1. ScGa5N6 (space group P-4m2), fixed ScAl5N6 cell: HSE06 theoretical minimum direct energy gap 3.648 eV
2. YPbO2Cl (space group I4mm), fixed LaPbO2Cl cell: MVS theoretical minimum direct energy gap 3.839 eV
3. cubic Na3Sb (space group Fm-3m), +0.75% biaxial strain in the (001) plane: HSE06 theoretical minimum direct energy gap 1.098 eV; vs experiment: Na3Sb (hexagonal, Na3As type, P63/mmc): band gap = 1.1 eV (n-type)
4. SnGeSi6 (space group P-42m), +2.4% biaxial strain in the (001) plane: HSE06 theoretical minimum direct energy gap 0.716 eV
5. BeInAlTeSe3 (space group P1), pressure: 6 GPa: HSE06 theoretical minimum direct energy gap 2.403 eV
6. Ni2In-type calcium hydride, P63/mmc before relaxation: HSE12 theoretical minimum direct energy gap 3.821 eV
7. ceria (CeO2), -3% (110) biaxial strain: revTPSS theoretical minimum direct energy gap 2.125 eV; vs experiment: unstrained CeO2 (cubic fluorite, Fm-3m): smallest direct gap = 3.27 eV (powder, UV-vis absorption)
8. ZrHfGeS6 (space group P3m1), fixed ZrTiGeS6 cell: evGW0@r2SCAN theoretical minimum direct energy gap 2.157 eV